Calculated properties

crystal  symmetry  expt.  functional  result
HeSiO2  P-4m2, tetragonal  -  PBE0  magnetic moment per atom 0.00 μ_B/atom
manganese niobium sulfide MnNb3S6  P6322, hexagonal  -  GGA-PBE  V/N 18.2 Å3/atom
Rb2Ge5S11  P1, triclinic  -  r2SCAN+rVV10  ΔHf -0.65 eV/atom
ilmenite-type CaSnO3  -  volume 13.29 Å³/atom (diffraction)  HSE  V/N 13.3 Å3/atom
CNI  R3m, rhombohedral  formation enthalpy 166.2 kJ/mol (298 K)  HSE06+D3  ΔHf 0.61 eV/atom
cesium gold telluride CsAu5Te3  P21/m, monoclinic  -  r2SCAN+rVV10  ΔHf -0.21 eV/atom
Al2VO4(AsO4)  C2, monoclinic  -  r2SCAN+U  bulk elastic modulus 8 GPa
LiAg3Te2  P21  -  r2SCAN+rVV10  mass per unit volume 7.28 g/cc; E_compound − E_competing phases 26 meV/atom; crystal binding energy relative to isolated atoms 3.02 eV/atom